DFT results

r²SCAN+rVV10 gives CsCuCl3 (Pm-3m) a B_0 of 47 GPa. Experimentally, CsCuCl3 (distorted hexagonal perovskite, P6522) has a bulk modulus of 17 GPa (300 K, synchrotron powder XRD in diamond anvil cell).
r²SCAN+rVV10 gives CaAgBi (#186) an atomic volume of 26 Å^3/atom.
r²SCAN gives magnesium thioindate (#82) a formation energy of -1.0 eV per atom.
r²SCAN+U predicts that CuCoF₃ (#167) has a maximum local moment m_max of 2.64 μB, a saturation magnetic polarisation J_s of 0.00 T and an energy of the lowest non-ferromagnetic order relative to the ferromagnetic state of -21 meV per magnetic atom.
HSE06 predicts that Ba₄XeF₁₄ (#79) has a formation energy of -2.7 eV per atom.
PBE predicts that NaBaPO4 (I-4) has a theoretical electronic band gap of 4.6 eV.
r²SCAN gives LiNb2S4 (P-3m1) a magnetic moment per atom of 0.0 Bohr magnetons per atom.
HSE06 predicts that TlMgVO₄ (#173) has a theoretical E_g (direct) of 5.04 eV.